{"compound": "Zn₃BeTe₄", "space_group": "R3m", "method": "HSE06 hybrid DFT", "theoretical electronic band gap [eV]": 2.68}
{"compound": "KTaN2", "space_group": "I-42d", "method": "r2SCAN meta-GGA", "formation energy per atom [eV atom⁻¹]": -1.11}
{"compound": "SbTe2", "space_group": "P3m1", "method": "r²SCAN+D4", "density [g/cm³]": 6.28, "signed distance to the hull of all other phases (positive above) [meV/atom]": 15}
{"compound": "ZrNiSb", "space_group": "Pnma", "system": "(101) surface plane, no spin", "method": "r2SCAN meta-GGA", "vacuum work function [eV]": 4.28}
{"compound": "LaThNiCuSi₂", "space_group": "P3m1", "system": "(011̄3) surface plane, no spin", "method": "r2SCAN meta-GGA", "surface energy σ [J m⁻²]": 1.35}
{"compound": "NaAlSi2N4", "space_group": "Pc", "method": "r2SCAN meta-GGA", "magnetic moment per atom [μ_B/atom]": 0.00}
{"compound": "YZnF₅", "space_group": "C2/c", "method": "PBE0", "theoretical electronic band gap [eV]": 8.47}
{"compound": "RbK₂NaMg₆Sn₂O₁₂", "space_group": "C2/m", "method": "r²SCAN+rVV10", "average volume per atom [A^3/atom]": 11.7}
{"compound": "SrCaSn", "space_group": "Pnma", "method": "r2SCAN meta-GGA", "average volume per atom [A^3/atom]": 35.0, "measured": "volume = 35.12 Å³/atom (diffraction)"}
{"compound": "Sc2AgZn", "space_group": "P4/mmm", "system": "(110) surface", "method": "r2SCAN meta-GGA", "vacuum work function [eV]": 3.78}
{"compound": "Ni₂ZnSi", "space_group": "P4/mmm", "system": "(103) surface plane, no spin", "method": "r2SCAN meta-GGA", "surface energy σ [J m⁻²]": 1.58}
{"compound": "NiMn₃Mo₂N₆", "space_group": "R3̄m", "method": "r2SCAN meta-GGA", "formation energy per atom [eV atom⁻¹]": -0.51}
{"compound": "AgHgRu2O7", "space_group": "Imma", "method": "r2SCAN meta-GGA", "remark": "the magnetic order is undecided", "magnetic moment per atom [μ_B/atom]": 0.00}
{"compound": "stannite Cu₂CdSiTe₄", "space_group": "I4̄2m", "method": "r2SCAN meta-GGA", "theoretical E_g^dir [eV]": 0.74}
{"compound": "RbLi₁₁TaSb₃S₁₆", "space_group": "P2₁", "method": "r²SCAN+rVV10", "flatness of the minimum-surface-energy crystal shape": 2.76, "Wulff area fraction of the main facet family [%]": 51, "average surface energy of the equilibrium crystal shape [J m⁻²]": 0.30}
{"compound": "Ba₂HfTiS₆", "space_group": "P3m1", "method": "HSE06 hybrid DFT", "theoretical electronic band gap [eV]": 0.47}